Calculated properties

MoPBr (space group P6$_3$mc), 2D sheet, 2 ML by HSE03 (remark: doubtful: the step to a band edge, which was taken from another method's bands, may not hold here) -> calculated band gap 0.0 eV
ordered Zr$_{0.5}$Ti$_{0.5}$GeSi(110) (space group F222), film thickness 6.5 Å by DFT-LDA -> calculated band gap 0.0 eV
ordered Cd$_{0.5}$Hg$_{0.5}$Se$_{0.5}$Te$_{0.5}$(11$\bar{2}$0) (space group R3m), film thickness 8.9 Å by HSE06 hybrid DFT -> calculated band gap 1.6 eV
2H-AgInO2 (space group P63/mmc) by HSEsol -> calculated band gap 1.6 eV [experimental value: AgInO2 (R-3m): optical gap = 2.1 eV (from a Tauc plot, at an unstated temperature, by diffuse reflectance, on a powder)]
ordered Ta$_{0.5}$Nb$_{0.5}$C(100) (space group C2/m), film thickness 4.4 Å by DFT (PBEsol) -> calculated band gap 0.0 eV
alpha-quartz germanium oxide(0001) (space group P3$_2$21), film thickness 7.7 Å by optB86b-vdW -> calculated band gap 2.5 eV [experimental value: bulk GeO2 (hexagonal, quartz type, P3121): band gap = 6.6 eV]
MoW$_2$S$_6$ (space group Cm), 2D sheet, 2 ML by optB88-vdW -> calculated band gap 1.3 eV
γ-gallium monoselenide, 2D sheet, 2 ML by optB88-vdW -> calculated band gap 1.5 eV [experimental value: GaSe (R3m): band gap = 3.5 eV (film, doped, 1 layer, 77 K, Scanning tunnelling spectroscopy)]